Calculated properties

When As at the Ge position (As_Ge) (3-fold site) in La3Co2Ge4 (C2/m) (1/12 substitution) is calculated with r²SCAN, the DOS within ~0.4 eV of E_F is 0.605 states/eV per atom.
We ran vdW-DF2 on a MgCdZn2Te4(11-20) slab (P3m1) (11.0 Å thick) and found that its electron affinity is 4.08 eV.
We ran r²SCAN on Ba at the Rb position (Ba_Rb) in RbO3I (R3m) (14.3% Ba-doped) and found that its a-axis lattice constant is 6.326 Å, its c-axis length is 7.879 Å, its mean distance between the dopant and its 12 nearest neighbours is 3.060 Å and its change in average atomic volume is -1.892 %.
When NbMnNiAl (F-43m) is calculated with LDA, the average volume per atom is 12.6 Å3/atom.
We ran HSE06 on a neutral Mg antisite on the Ca site (Mg_Ca) in CaMgIn (P31m) (calculated in a cell of 27 atoms) and found that its DOS within ~0.4 eV of E_F is 0.465 states/eV per atom.
We ran PBEsol on Cd substituting for Tl (site 1 of 2) in FrTl3I4 (Cmmm) (1 in 12) and found that its ΔE_sub is 1.30 eV.
When Tl4InBr5 (I4/m) is calculated with PBEsol, the θ_D from elastic constants is 108.9 K.
When an ordered Cd0.5Hg0.5S(10-10) slab (R-3m) (5.9 Å thick) is calculated with PBEsol, the ionization potential (IP) is 4.39 eV.
When Hf at the Mo position (Hf_Mo) in Nb2MoCu (P4/mmm) (1/8 substitution) is calculated with r2SCAN+SOC, the DOS within ~0.4 eV of E_F is 0.783 states/eV per atom.
When Be substituting for Ge (site 2 of 2) in Ge (P43212) (1 in 24) is calculated with optB86b-vdW (remark: doubtful: it includes the strain energy of another functional's geometry), the ΔE_sub is 1.37 eV.
When a ZrCo2Al(110) slab (Fm-3m) (8.5 Å thick) is calculated with HSE12s, the DOS within ~0.2 eV of E_F is 0.437 states/eV per atom, the spin polarization near E_F is -30.82 % and the highest spin moment of any atom is 1.755 μ_B.
When Al6As5N (P31m) is calculated with r²SCAN, the m_h* (harmonic average over directions) is 0.340 m_0, the median ħω of optical transitions is 4.959 eV and the AlN–AlAs mixing energy (P63mc endmembers as reference) is 111.7 meV per atom.
When La5PSb4 (I4/mmm) is calculated with r2SCAN+D4, the calculated band gap E_g is 0.00 eV.
We ran PBEsol on Ga at the Zn position (Ga_Zn) (site 2 of 4) in Hf3VZn8 (Cm) (1/24 substitution) and found that its a-axis lattice constant is 8.742 Å, its lattice constant b is 5.046 Å, its c-axis length is 8.787 Å, its mean distance between the dopant and its 6 nearest neighbours is 2.574 Å and its change in average atomic volume is 0.096 %.
When a Cs2MgCl4(001) slab (I4/mmm) (8.4 Å thick) is calculated with PET-MAD-S 1.6 (machine-learned potential), the surface energy is 0.09 J/m2.
When a MgZrRhIn(110) slab (F-43m) (7.0 Å thick) is calculated with MS-B86bl, the WF is 3.75 eV.
We ran PBEsol on Mn3Ir3Co3Pb2Si (Imm2) and found that its average volume per atom is 14.0 Å3/atom.
When a (10-11)-oriented slab of Fe3SnGe (thickness ≈ 8 Å, indices referred to the ordered cell) is calculated with BLYP, the calculated band gap E_g is 0.00 eV.
We ran r²SCAN on ZrGeO4 (P4/nbm) and found that its bulk modulus K is 239 GPa. In the lab, ZrGeO4 (I41/a) shows a bulk modulus of 238 GPa.
We ran HSE06 on B19 TiAu (Pmma) and found that its DOS within ~0.2 eV of E_F is 0.515 states/eV per atom, its spin polarization near E_F is -18.34 % and its highest spin moment of any atom is 1.122 μ_B. In experiments on TiAu (Pmma), the ordered moment is 0.15 μB (orthorhombic Pmma, for Ti, neutron diffraction).
We ran SevenNet-l3i5 (machine-learned potential) on InSnSb (P3m1) and found that its softest optical mode frequency at q = 0 (negative if unstable) is 61.35 1/cm.
We ran LDA on ordered W0.1875Mo0.8125 (Amm2) and found that its DOS within ~0.4 eV of E_F is 0.662 states/eV per atom.
We ran r2SCAN-L on Ag at the Ru position (Ag_Ru) in YRuGa5 (P4/mmm) (1/4 substitution) (remark: doubtful: it includes the strain energy of another functional's geometry) and found that its ΔE_sub is 1.60 eV.
We ran PBEsol on In3Se (R-3m) and found that its DOS within ~0.4 eV of E_F is 0.398 states/eV per atom.